DFT (PBEsol) run on tetragonal PbTiO3 (P4mm), +2% biaxial strain in the (110) plane finished: lowest optical phonon frequency at Γ (imaginary shown as negative) = 84.77 cm^-1, relative permittivity εr (electronic contribution, averaged over directions) = 6.954, orientationally averaged refractive index in the long-wavelength limit = 2.637; vs lab value: unstrained PbTiO3 (P4mm): electronic permittivity 6.25, refractive index 2.668 (ceramic, at 633 nm, 300 K, ellipsometry)
DFT (PBEsol) run on TlAgI2 (P4/mmm) finished: lowest optical phonon frequency at Γ (imaginary shown as negative) = -40.82 cm^-1